DFT results

Rb<sub>2</sub>Ca<sub>2</sub>AsSb (P4mm) by DD-RSH-CAM -> calculated band-gap energy 2.46 eV
ScHfMo4 (F-43m), at 10 GPa by PBEsol -> calculated band-gap energy 0.00 eV
FePt2In (P4/mmm) by HISS (remark: not the ground state) -> calculated band-gap energy 0.00 eV
Li<sub>2</sub>BeGeSe<sub>4</sub> (I-4) by r2SCAN -> calculated band-gap energy 2.29 eV
In<sub>2</sub>GaP<sub>2</sub>Sb (P1) by CAM-B3LYP -> calculated band-gap energy 3.08 eV
NbPtSi<sub>2</sub> (P4/nmm), same cell size and shape as NbNiSi<sub>2</sub> by HSE06 -> calculated band-gap energy 0.00 eV
Al<sub>2</sub>C (P-3m1) by HSE06 -> calculated band-gap energy 0.00 eV
Na<sub>2</sub>TiO<sub>3</sub> (C2/c) by PBEsol -> calculated band-gap energy 3.70 eV
ZrSiO<sub>4</sub> (P6<sub>3</sub>mc) by HSE06 -> calculated band-gap energy 6.41 eV; vs lab value: ZrSiO4 (body-centred tetragonal, I41/amd): band gap 6.5 eV (approximate)
hexagonal WSi2 (P6222) by B3PW91 -> calculated band-gap energy 0.85 eV; vs lab value: WSi2 (hexagonal, P6222): band gap 0.4 eV (film, resistivity vs temperature)
KNa<sub>2</sub>MgH<sub>5</sub> (Immm) by HSE06 -> calculated band-gap energy 3.92 eV
YNbSe<sub>4</sub> (C2/c) by HSE06 -> calculated band-gap energy 0.34 eV
BaSrPb<sub>4</sub>Te<sub>6</sub> (C2/m), under uniaxial strain of -2.4% in the [010] direction by HSE06 -> calculated band-gap energy 1.84 eV
Ba<sub>2</sub>ScTaO<sub>6</sub> (P4/mmm) by HSEsol -> calculated band-gap energy 4.38 eV; vs lab value: Ba2ScTaO6 (Fm-3m): band gap 4.66 eV (powder, diffuse reflectance)
Na<sub>2</sub>HgTe (Fm-3m) by HSE06 -> calculated band-gap energy 1.20 eV
VSi (P2<sub>1</sub>3) by HSE12s -> calculated band-gap energy 0.00 eV
TiVP (P-62m) by vdW-DF -> calculated band-gap energy 0.00 eV
LiTaSe<sub>2</sub> (P-6m2) by PBE0-1/3 -> calculated band-gap energy 1.92 eV
Ta<sub>2</sub>O<sub>5</sub> (Cmmm) by r2SCAN -> calculated band-gap energy 2.69 eV; vs lab value: Ta2O5 (phase not stated): band gap 3.9 eV
Mg<sub>2</sub>PtO<sub>4</sub> (Cmmm) by GW (G₀W₀@HSE06) -> calculated band-gap energy 4.75 eV
GeO<sub>2</sub> (I4/m) by GW (G₀W₀@r2SCAN) -> calculated band-gap energy 5.65 eV; vs lab value: GeO2 (rutile, P42/mnm): band gap 4.68 eV (10 K, optical absorption)
LaNi<sub>2</sub>As<sub>2</sub> (Fmmm) by HSE06 -> calculated band-gap energy 0.00 eV
ZrNi<sub>4</sub>Cu (F-43m) by HSE12+SOC -> calculated band-gap energy 0.00 eV
Sb<sub>4</sub>Se<sub>4</sub>BrCl<sub>3</sub> (P3m1), under uniaxial strain of -1.2% in the [1-100] direction by PBEsol+D3(BJ) -> calculated band-gap energy 0.86 eV
CdHgZn<sub>5</sub>S<sub>7</sub> (R3m) by HSE06 -> calculated band-gap energy 1.97 eV
ordered InSe<sub>0.5</sub>S<sub>0.5</sub> (R3m) by GAM -> calculated band-gap energy 0.89 eV
ordered In<sub>0.5</sub>Al<sub>0.5</sub>Sb (P3m1), +4.5% biaxial (11-20) strain at constant perpendicular cell length by HSE12s -> calculated band-gap energy 0.23 eV
Al<sub>3</sub>P<sub>2</sub>As (P3m1), biaxially strained by +2.25% in the (0001) plane by HSE06 -> calculated band-gap energy 2.10 eV
CaScCu<sub>2</sub>Pb<sub>2</sub> (P-3m1) by LDA -> calculated band-gap energy 0.00 eV
PbBiO2Br (I4mm) by HSE06 -> calculated band-gap energy 2.69 eV; vs lab value: PbBiO2Br (alloy, I4/mmm): band gap 2.47 eV (optical absorption edge)
Cd<sub>2</sub>Hg<sub>2</sub>ZnTe<sub>5</sub> (R3m) by LDA -> calculated band-gap energy 0.00 eV
Lu<sub>2</sub>Hf<sub>2</sub>O<sub>5</sub>Se<sub>2</sub> (I4/mmm), same cell size and shape as La<sub>2</sub>Hf<sub>2</sub>O<sub>5</sub>Se<sub>2</sub> by DD-RSH-CAM -> calculated band-gap energy 3.86 eV